With an optimally tuned hybrid with spin-orbit coupling, we obtain for rutile ZnF2 [P42/mnm] a calculated E$_{gap}$ of 9.12 eV. Measurements on it find a band gap of 7.0 eV. With HSE06, we obtain for cubic Al$_{5}$Tl$_{3}$O$_{12}$ [Ia$\bar{3}$d] a calculated E$_{gap}$ of 2.52 eV. With HSE06, we obtain for rhombohedral Mg$_{7}$Si$_{6}$PoF$_{42}$ [R$\bar{3}$] a calculated E$_{gap}$ of 7.52 eV. With r²SCAN, we obtain for NaV2O5 [P-1] a calculated E$_{gap}$ of 0.84 eV. In experiments on NaV2O5 (Pmmn), the optical gap is 0.9 eV (single crystal, 300 K, ellipsometry). With r²SCAN, we obtain for monoclinic GaHgO$_{2}$ [C2/m] a calculated E$_{gap}$ of 0.14 eV. Calculations on orthorhombic Ga$_{3}$Sc$_{2}$Y$_{3}$O$_{12}$ [Ibca] with HSE06 yield a calculated E$_{gap}$ of 5.81 eV. With G0W0 with spin-orbit coupling, we obtain for rhombohedral Lu$_{2}$CaTe$_{4}$ [R$\bar{3}$m] a calculated E$_{gap}$ of 1.98 eV. With HSE06, we obtain for monoclinic Ga$_{6}$Sr$_{5}$O$_{14}$ [P2$_{1}$/c] a calculated E$_{gap}$ of 4.76 eV. With HSE06, we obtain for monoclinic B$_{3}$SeS$_{2}$ [C2/m] a calculated E$_{gap}$ of 3.56 eV. Calculations on Tl2Zn3F8 [C2/m] with r²SCAN yield a calculated E$_{gap}$ of 4.36 eV. Calculations on orthorhombic ordered Na$_{0.5}$Li$_{0.5}$CaLuSiO$_{4}$F$_{2}$ [Fdd2] with PBE0 yield a calculated E$_{gap}$ of 7.20 eV. Calculations on rhombohedral ordered Ba$_{0.625}$Ca$_{0.375}$Te [R$\bar{3}$m] with HSE06 yield a calculated E$_{gap}$ of 2.16 eV.